{"formula": "wurtzite ZnS", "sg": "P6₃mc", "case": "uniaxial [112̄0] strain of +1.2%", "xc": "DFT (r2SCAN)", "energy relative to the unstrained cell [meV/atom]": 0.743, "uniaxial stress, positive in tension [GPa]": 1.110}
{"formula": "CdAu₂GeS₃Te", "sg": "Cm", "xc": "PET-OMat-S (machine-learned potential)", "formation energy [eV/atom]": -0.19}
{"formula": "Mn₂SrBa₂O₈", "sg": "R3̄m", "case": "biaxial ε∥ = +1.5%, (0001) plane", "xc": "DFT (PBEsol)", "largest spin moment on one atom [μB]": 1.438, "energy relative to the unstrained cell [meV/atom]": 2.562, "mean in-plane stress, positive in tension [GPa]": 1.823}
{"formula": "ZnRhTi₂", "sg": "Fm3̄m", "xc": "DFT (PBEsol)", "lowest optical phonon at the zone centre (negative if imaginary) [cm⁻¹]": 93.69}
{"formula": "Al₅CuNi₂", "sg": "Pm", "xc": "DFT (PBEsol)", "phonon-limited resistivity at 300 K [μΩ cm]": 13.2}
{"formula": "RbGaPH", "sg": "P63mc", "xc": "hybrid DFT (HSE06)", "calculated band gap [eV]": 2.65}
{"formula": "YFrSe₂", "sg": "R3̄m", "case": "+1.6% strain along [112̄0], no Poisson relaxation", "xc": "PET-MAD-S 1.6 (machine-learned potential)", "remark": "without LO-TO splitting", "highest zone-center phonon frequency [cm-1]": 185}
{"formula": "Cu₃Pt₂", "sg": "C2/m", "xc": "MACE-MPA-0 (machine-learned potential)", "bulk modulus [GPa]": 171}
{"formula": "Ge3Si11", "sg": "I-4m2", "xc": "SOGGA", "remark": "doubtful: it includes the strain energy of another functional's geometry", "formation energy [eV/atom]": 0.01}
{"formula": "TiNbGe4", "sg": "F222", "xc": "PET-OMAD-S (machine-learned potential)", "lowest optical phonon at the zone centre (negative if imaginary) [cm⁻¹]": 106.7}
{"formula": "LaRa₂SbO₆", "sg": "R3̄", "case": "uniaxial [112̄0] strain of +1.5%", "xc": "DFT (PBEsol)", "remark": "without LO-TO splitting", "highest zone-center phonon frequency [cm-1]": 696}
{"formula": "K₂RbP", "sg": "Fm3̄m", "xc": "DFT (r2SCAN)", "formation energy [eV/atom]": -0.31}
{"formula": "Cs₄Sr₄AsPBi₂", "sg": "I4mm", "xc": "DFT (r2SCAN)", "remark": "doubtful", "hole mass (harmonic mean over directions) [m_e]": 0.944}
{"formula": "Zn₃CdTe₂S₂", "sg": "Amm2", "xc": "rev-vdW-DF2", "calculated band gap [eV]": 0.36}
{"formula": "Ti2Mg", "sg": "C2/m", "xc": "DFT (r2SCAN)", "remark": "doubtful: the average over energy may be far from the value at the Fermi level itself, and can even change the other way", "density of states within about 0.4 eV of the Fermi level [states/eV per atom]": 0.647}
{"formula": "AlTiRu", "sg": "I4mm", "case": "[110]–[001] shear strain: +6.75%", "xc": "DFT (PBEsol)", "calculated band gap [eV]": 0.00}
{"formula": "Zn₃CaS₄", "sg": "Amm2", "xc": "r2SCAN-L", "mean electron effective mass [m_e]": 0.20}
{"formula": "Lu2Cl3I3", "sg": "P-6", "case": "on the lattice of La2Cl3I3", "xc": "DFT (PBEsol)", "calculated smallest direct gap [eV]": 2.961}
{"formula": "AlFeCo₂", "sg": "Fm3̄m", "lab value": "CoFe0.5Al0.5 (Pm-3m): ordered moment = 2.68 μB (film, 10 nm, for Fe, 300 K, XMCD sum rules)", "xc": "HISS", "density of states within about 0.2 eV of the Fermi level [states/eV per atom]": 0.461, "spin polarisation near the Fermi level [%]": -49.36, "largest spin moment on one atom [μB]": 3.318}
{"formula": "SnPb₇Se₈", "sg": "Fm3̄m", "xc": "r2SCAN0", "volume [Å³/atom]": 28.9}
{"formula": "hcp Al", "lab value": "Al (Fm-3m): plasma energy = 12.3 eV (Drude fit to optical data), plasma energy = 15.3 eV (Drude fit to optical data), product of resistivity and mean free path = 7.6 10⁻¹⁶ Ω m² (single crystal, by Fuchs' model, residual resistivity against thickness); Al (fcc, Fm-3m): plasma energy = 14.75 eV (optical)", "xc": "rSCAN", "density of states within about 0.2 eV of the Fermi level [states/eV per atom]": 0.386, "mean Fermi velocity [10⁵ m/s]": 15.38, "Drude plasma energy (mean over directions) [eV]": 12.78, "Drude plasma energy (in the basal plane) [eV]": 12.52, "Drude plasma energy (along c) [eV]": 13.30, "resistivity times mean free path, ρλ (mean over directions) [10⁻¹⁶ Ω m²]": 4.902}
{"formula": "ZnMgGeSe₃S", "sg": "P1", "xc": "WC", "volume [Å³/atom]": 23.5}
{"formula": "Al₄AsSb₃", "sg": "Amm2", "xc": "PET-OMat-S (machine-learned potential)", "volume [Å³/atom]": 28.5}
{"formula": "MgScTiCSn", "sg": "Pmmm", "case": "+2.25% uniaxial strain along [010], other dimensions held", "xc": "HSE03", "lowest optical phonon at the zone centre (negative if imaginary) [cm⁻¹]": 119.7}
{"formula": "Zn₂Cu₄SiGeS₈", "sg": "Pm", "xc": "DFT (PBEsol)", "transverse speed of sound in a polycrystal [km/s]": 2.927, "elastic Debye temperature [K]": 373.2}
{"formula": "HgZn5S3Se3", "sg": "P3m1", "xc": "WC", "remark": "without LO-TO splitting", "highest zone-center phonon frequency [cm-1]": 341}
{"formula": "Zr2Si3C5", "sg": "Imm2", "xc": "PET-OMat-S (machine-learned potential)", "remark": "without LO-TO splitting", "highest zone-center phonon frequency [cm-1]": 867}
{"formula": "Li₆AsP", "sg": "P6̄m2", "case": "(1,1) superlattice", "xc": "DFT (PBEsol)", "density [g/cm³]": 2.040, "mean distance to the nearest neighbour [Å]": 2.480, "lattice constant a [Å]": 4.266, "lattice constant c [Å]": 7.617, "mean distance from P to its 11 nearest neighbours [Å]": 2.633, "mean distance from As to its 11 nearest neighbours [Å]": 2.656}
{"formula": "PtLaAsO", "sg": "P4/nmm", "xc": "hybrid DFT (HSE06)", "calculated band gap [eV]": 0.00}
{"formula": "SnMg₃SrN₄", "sg": "Cm", "xc": "rMS-RPBEl", "remark": "doubtful", "hole mass (harmonic mean over directions) [m_e]": 1.172}
{"formula": "CSi₅", "sg": "P3m1", "xc": "DFT (r2SCAN)", "density of states within about 0.2 eV of the Fermi level [states/eV per atom]": 0.069}
{"formula": "RuCaO₄F", "sg": "C2/m", "xc": "PBEsol+SOC", "density of states within about 0.4 eV of the Fermi level [states/eV per atom]": 0.496, "largest spin moment on one atom [μB]": 0.493, "largest orbital moment on one atom, in size [μB]": 0.026}